{"formula": "K₂TaBiO₆", "sg": "Fm-3m", "xc": "SevenNet-l3i5 (machine-learned potential)", "shear modulus (VRH average) [GPa]": 86.45, "isotropic Young's modulus in the Voigt–Reuss–Hill (VRH) scheme [GPa]": 211.1, "highest phonon frequency at q = 0 for the cell used in the calculation [cm⁻¹]": 805.6, "Poisson's ratio from the Hill-averaged bulk and shear moduli": 0.221, "aggregate compressional wave velocity V_P [km s⁻¹]": 6.023, "v_t (polycrystal) [km s⁻¹]": 3.604}
{"formula": "GeSc2Se2Te2", "sg": "Imm2", "case": "(100) surface, 5.7 Å film", "xc": "HSE03", "computed smallest valence-to-conduction band gap at the same k-point [eV]": 1.647}
{"formula": "ordered CaSe₀.₅Te₀.₅", "sg": "R3m", "case": "(11-20) surface, slab thickness = 9.5 Å", "xc": "WC", "computed smallest valence-to-conduction band gap at the same k-point [eV]": 2.434}
{"formula": "GeSb₂SeTe₃", "sg": "R3m", "case": "freestanding sheet, 1 monolayer", "xc": "r2SCAN", "remark": "doubtful", "ionisation energy [eV]": 4.49}
{"formula": "In₂GaAl₃Sb₆", "sg": "Cm", "xc": "LDA", "incompressibility [GPa]": 53}
{"formula": "Sc3In2N5", "sg": "I4/mmm", "case": "(110) surface, 6.9 Å film", "xc": "PBE", "electron affinity χ [eV]": 3.45}
{"formula": "ZnTe", "sg": "F-43m", "case": "(110) surface, 8.7 Å film", "experimental value": "ionisation energy = 5.75 eV ((110) face)", "xc": "PBE", "ionisation energy [eV]": 5.23}
{"formula": "FeB", "case": "slab model of the (001) surface, around 7 angstroms thick, outermost boron swapped out for phosphorus", "xc": "PBEsol", "total magnetic moment per atom [μB/atom]": 0.52}
{"formula": "TaAsP", "sg": "C2/m", "case": "(100) surface, 11.9 Å film", "xc": "r2SCAN", "vacuum work function [eV]": 4.76}
{"formula": "MnP-type PdSi", "sg": "Pnma", "case": "(100) surface, 11.1 Å film", "xc": "r2SCAN", "vacuum work function [eV]": 4.88}
{"formula": "2H-MoTe₂", "case": "freestanding sheet, 2 layers thick", "xc": "vdW-DF-cx", "remark": "doubtful", "orientationally averaged effective hole mass (harmonic average) [m_0]": 4.393}
{"formula": "ordered Zr₀.₅Ti₀.₅O₂", "case": "slab model of the (100) surface, film thickness ~10 Å", "xc": "HSE06", "ionisation energy [eV]": 7.38}
{"formula": "BP", "case": "freestanding sheet", "xc": "PBE+D4", "ionisation energy [eV]": 5.31}
{"formula": "RbMg4ScAs4", "sg": "P2/m", "case": "neutral Sc-on-Mg antisite (7-fold site), 30-atom cell", "xc": "PBEsol", "average outward displacement of the defect's nearest neighbors [Å]": 0.013, "maximum host-atom displacement [Å]": 0.175}
{"formula": "Ga3AsSb2", "sg": "P3m1", "case": "(11-20) surface, 4.3 Å film", "xc": "revPBE", "ionisation energy [eV]": 4.78}
{"formula": "SrMg₄Ti", "sg": "P-6m2", "case": "neutral Mg-on-Ti antisite defect, 36-atom cell, μ_i = μ_i(pure element)", "xc": "LDA", "E_form [eV]": -0.86}
{"formula": "MgHg₂Te₃", "sg": "I-4m2", "case": "(100) surface, slab thickness = 9.2 Å", "xc": "PBE+D3", "ionisation energy [eV]": 5.24}
{"formula": "Ge₂SiC", "sg": "R3m", "case": "(11-20) surface, slab thickness = 3.5 Å", "xc": "PBE", "remark": "doubtful: it includes the strain energy of another functional's geometry", "specific surface energy [J m⁻²]": 0.68}
{"formula": "HfWO₅", "sg": "Pm", "xc": "LDA", "remark": "doubtful: the average over energy may be far from the value at the Fermi level itself, and can even change the other way", "electronic DOS in a window of about ±0.4 eV centered on the Fermi energy [states/eV per atom]": 0.022}
{"formula": "ordered Cd₀.₅Zn₀.₅S", "sg": "P-4m2", "xc": "PBE", "computed maximum gap around the Fermi energy [eV]": 1.367, "computed energy of the lowest unoccupied state relative to the highest occupied state [eV]": 1.367}
{"formula": "Fe2ZrSi2", "sg": "I4/mmm", "case": "(100) surface, 7.6 Å film", "xc": "PBEsol", "remark": "doubtful", "specific surface energy [J m⁻²]": 2.92}
{"formula": "Ru₁₁Pt", "sg": "Pmm2", "case": "Fe incorporated on the Ru sublattice (site 1 of 7), x_Fe = 4.55%", "xc": "PBE", "remark": "doubtful", "total magnetization of the cell [μ_B]": 1.774}
{"formula": "ordered In₀.₂₅Ga₀.₇₅P", "sg": "Cm", "case": "(010) surface, slab thickness = 7.8 Å", "xc": "PBE+D3(BJ)", "remark": "doubtful: it includes the strain energy of another functional's geometry", "specific surface energy [J m⁻²]": 0.91}
{"formula": "β-Sn₃N₄", "case": "(0001) surface, slab thickness = 8.7 Å", "xc": "PBE+D3", "remark": "doubtful: it includes the strain energy of another functional's geometry", "specific surface energy [J m⁻²]": 1.70}